Calculated properties

With PBEsol, we obtain for Th₂Ga (I4/mcm, #140) a theoretical energy band gap of 0.00 eV.
With WC, we obtain for ordered Zr₀.₅Ti₀.₅N (R3̄m, #166) (remark: doubtful: it includes the strain energy of another functional's geometry) a relative energy vs. the P6̄m2 polymorph of -85.42 meV atom⁻¹.
With PBE, we obtain for a 2D form of InTe an ionization potential of 4.96 eV.
With r2SCAN, we obtain for tetragonal ZrO₂ (remark: doubtful: it includes the strain energy of another functional's geometry) a ΔE_f of -3.76 eV atom⁻¹. Measurements on ZrO2 (phase not stated) find a formation enthalpy of -1101.3 kJ/mol (298 K).
With LDA, we obtain for Zr2TaNbSi4 (P2/m) a DOS near E_F (about ±0.2 eV) of 0.601 states/eV per atom.
Calculations on TiMo₃Te₈ (Imm2, #44) with PBE yield a theoretical energy band gap of 0.00 eV.
With GFN1-xTB (tight binding), we obtain for rock-salt SiC (Fm-3m) (+2% biaxial strain in the (001) plane) an average volume per atom of 9.5 Å^3/atom. In experiments on unstrained SiC (24-layer polytype, R3m), the volume is 10.37 Å³/atom (diffraction).
Calculations on Rh₂NiCu (Cm, #8) (uniaxially strained by +1.5% along [100]) with LDA yield a theoretical energy band gap of 0.00 eV.